Compound  Space group  System  Functional  Remark  Result  lab value
NaAgGeO3  Pmm2, #25  -  MACE-MPA-0 (machine-learned potential)  -  shear modulus (VRH average) 21.92 GPa; E_VRH 58.17 GPa  -
ZrTi6PtSi8 (zirconium titanium platinum silicide)  Pm, #6  -  PET-OMat-S (machine-learned potential)  -  shear modulus (VRH average) 65.27 GPa; E_VRH 169.1 GPa; Poisson's ratio (Voigt–Reuss–Hill average) 0.295; polycrystalline longitudinal sound velocity 6.448 km/s; transverse sound velocity vt of the polycrystalline aggregate 3.477 km/s; Debye temperature from elastic wave velocities 465.0 K  -
gallium(III) arsenide  -  -  PBE  -  shear modulus (VRH average) 40.59 GPa; E_VRH 99.64 GPa; c11 99.44 GPa; c12 41.73 GPa; c44 51.01 GPa  shear modulus = 46.6 GPa, Young's modulus = 117 GPa, C11 = 118.1 GPa (zincblende, single crystal, pure), C12 = 53.2 GPa (zincblende, single crystal, pure), C44 = 59.5 GPa (zinc blende, single crystal, 300 K)
K2CdZnP2 (potassium cadmium zinc phosphide)  P-6m2, #187  constrained to the K2CdZnAs2 lattice  PET-MAD-S 1.6 (machine-learned potential)  -  shear modulus (VRH average) 21.13 GPa; E_VRH 49.93 GPa; c11 77.45 GPa; c12 19.32 GPa; c13 6.72 GPa; c33 35.67 GPa  -
ScSbSeTe2  P21/m, #11  -  PET-OMAD-S+D3(BJ) (machine-learned potential)  -  shear modulus (VRH average) 24.06 GPa; E_VRH 60.32 GPa; Poisson's ratio (Voigt–Reuss–Hill average) 0.254; polycrystalline longitudinal sound velocity 3.438 km/s; transverse sound velocity vt of the polycrystalline aggregate 1.976 km/s; Debye temperature from elastic wave velocities 217.8 K  -
YLaAl2O6  P-3m1  on the lattice of YLuAl2O6  MACE-MPA-0 (machine-learned potential)  -  shear modulus (VRH average) 64.08 GPa; E_VRH 174.8 GPa; c11 243.9 GPa; c12 182.7 GPa; c13 190.4 GPa; c33 356.3 GPa  -
Al8PAs7  Pm, #6  -  GFN1-xTB (tight binding)  -  shear modulus (VRH average) 28.77 GPa; E_VRH 75.66 GPa; Poisson's ratio (Voigt–Reuss–Hill average) 0.315; estimated Vickers hardness (empirical correlation) 4.344 GPa; polycrystalline longitudinal sound velocity 5.364 km/s; transverse sound velocity vt of the polycrystalline aggregate 2.787 km/s  -
Ta3SnSe6 (tantalum tin selenide)  P63/mcm, #193  -  MACE-MPA-0 (machine-learned potential)  -  shear modulus (VRH average) 31.58 GPa; E_VRH 80.21 GPa; c11 123.3 GPa; c12 40.51 GPa; c13 32.07 GPa; c33 80.62 GPa  -
TlNaTiF6 (thallium sodium titanium fluoride)  F-43m, #216  -  PBE  -  shear modulus (VRH average) 13.45 GPa; E_VRH 35.28 GPa; c11 52.86 GPa; c12 20.31 GPa; c44 11.84 GPa  -
Al2PAs  R3m, #160  -  PET-OMAD-S+D3(BJ) (machine-learned potential)  -  shear modulus (VRH average) 38.38 GPa; E_VRH 99.22 GPa; c11 140.2 GPa; c12 54.79 GPa; c13 45.26 GPa; c33 146.9 GPa  -
La2GeBr2  R-3m, #166  -  rev-vdW-DF2  -  shear modulus (VRH average) 14.15 GPa; E_VRH 35.73 GPa; c11 66.10 GPa; c12 18.74 GPa; c13 12.88 GPa  -
CoRuAl2 intermetallic  P4/mmm, #123  -  PET-OMat-S (machine-learned potential)  -  shear modulus (VRH average) 102.0 GPa; E_VRH 257.6 GPa; c11 275.9 GPa; c12 118.2 GPa; c13 133.9 GPa; c33 303.9 GPa  -
Mo4SeS7  Cm, #8  -  MACE-MPA-0+D3(BJ) (machine-learned potential)  -  shear modulus (VRH average) 43.75 GPa; E_VRH 111.4 GPa; Poisson's ratio (Voigt–Reuss–Hill average) 0.273  -
PdFe2 intermetallic  Immm, #71  -  EAM (force field)  doubtful: it relaxed to a cell whose proportions differ from the given one's by over 8%  shear modulus (VRH average) 61.09 GPa; E_VRH 164.6 GPa; Poisson's ratio (Voigt–Reuss–Hill average) 0.347; polycrystalline longitudinal sound velocity 5.197 km/s; transverse sound velocity vt of the polycrystalline aggregate 2.514 km/s; Debye temperature from elastic wave velocities 362.5 K  -
Sn4PbGeSe6  C2/m, #12  -  PET-OMAD-S (machine-learned potential)  -  shear modulus (VRH average) 25.77 GPa; E_VRH 66.62 GPa; Poisson's ratio (Voigt–Reuss–Hill average) 0.292; polycrystalline longitudinal sound velocity 3.655 km/s; transverse sound velocity vt of the polycrystalline aggregate 1.980 km/s; Debye temperature from elastic wave velocities 222.4 K  -
FeCo2Ni intermetallic  C2/m, #12  -  EAM (force field)  -  shear modulus (VRH average) 45.25 GPa; E_VRH 124.5 GPa; Poisson's ratio (Voigt–Reuss–Hill average) 0.376; polycrystalline longitudinal sound velocity 5.148 km/s; transverse sound velocity vt of the polycrystalline aggregate 2.296 km/s; Debye temperature from elastic wave velocities 344.3 K  -
B2 ScPt  Pm-3m, #221  -  SevenNet-0 (machine-learned potential)  -  shear modulus (VRH average) 8.39 GPa; E_VRH 24.64 GPa; c11 132.8 GPa; c12 132.1 GPa; c44 26.24 GPa; Poisson's ratio (Voigt–Reuss–Hill average) 0.469  -
yttrium monoaluminate  R-3, #148  -  MACE-MPA-0+D3(BJ) (machine-learned potential)  -  shear modulus (VRH average) 71.79 GPa; E_VRH 189.8 GPa; c11 297.1 GPa; c12 150.8 GPa; c13 101.2 GPa; c33 300.7 GPa  -
wurtzite zinc(II) selenide  -  -  PET-MAD-S 1.6 (machine-learned potential)  -  shear modulus (VRH average) 28.50 GPa; E_VRH 73.89 GPa; c11 100.8 GPa; c12 43.34 GPa; c13 34.91 GPa; c33 117.0 GPa  ZnSe (F-43m): shear modulus = 29.1 GPa, Young's modulus = 71 GPa (Kodak Irtran 4)
Hg2SSe  P-4m2, #115  -  PET-OMat-S+D3(BJ) (machine-learned potential)  -  shear modulus (VRH average) 15.66 GPa; E_VRH 42.68 GPa; c11 80.19 GPa; c12 30.00 GPa; c13 45.92 GPa; c33 62.90 GPa  -
Mg2CoZnO4 (magnesium cobalt zinc oxide)  P4mm, #99  -  MACE-MPA-0 (machine-learned potential)  not the ground state  shear modulus (VRH average) 76.18 GPa; E_VRH 196.2 GPa; c11 279.7 GPa; c12 79.30 GPa; c13 116.0 GPa; c33 207.2 GPa  -
Sr2HfSnO6  P4/m  -  MACE-MPA-0 (machine-learned potential)  -  shear modulus (VRH average) 89.64 GPa; E_VRH 222.9 GPa; c11 240.3 GPa; c12 87.20 GPa; c13 87.72 GPa; c33 304.5 GPa  -
In2O3  Fdd2  -  PBE  -  shear modulus (VRH average) 48.19 GPa; E_VRH 127.4 GPa; Poisson's ratio (Voigt–Reuss–Hill average) 0.322; polycrystalline longitudinal sound velocity 5.043 km/s; transverse sound velocity vt of the polycrystalline aggregate 2.585 km/s; Debye temperature from elastic wave velocities 368.7 K  In2O3 (phase not stated): Young's modulus = 160.03 GPa (film, 298 K, crystallised by plasma bombardment at -800 V bias, on glass, 30 nm indentation depth, nanoindentation)
BaGaBO3F2  P-62c  on the lattice of BaAlBO3F2  SevenNet-0 (machine-learned potential)  -  shear modulus (VRH average) 36.79 GPa; E_VRH 95.19 GPa; c11 153.8 GPa; c12 78.10 GPa; c13 41.85 GPa; c33 95.63 GPa  -